Calculated properties

Calculations on ScMg5 (Cm, no. 8) (pressure: 1 GPa) with DFT (PBEsol) yield a DOS near E_F (about ±0.2 eV) of 0.703 states/eV per atom.

With MS1, we obtain for Sc6Bi2SbTe3 (C2/m) (-4.5% biaxial strain in the (001) plane, other dimensions held) a DOS near E_F (about ±0.4 eV) of 0.465 states/eV per atom.

With DFT (r2SCAN), we obtain for ordered Hf0.5Zr0.5Pd6In (I4/mmm, no. 139) an E_f of -0.7 eV/atom.

Experimentally, MoP2 (Cmc21) has a = 3.145, b = 11.184, c = 4.984 Å (X-ray powder diffraction, on the paper's own axes). Calculations on MoP2 (Cmc21, no. 36) with DFT (r2SCAN) yield an a-axis length of 3.162 Å, a unit-cell edge length b of 11.20 Å, a c-axis lattice parameter of 5.000 Å, a D_calc of 5.923 g/cm^3, a ⟨d_NN⟩ of 2.267 Å and a minimum pair distance r_min around Mo sites of 2.482 Å.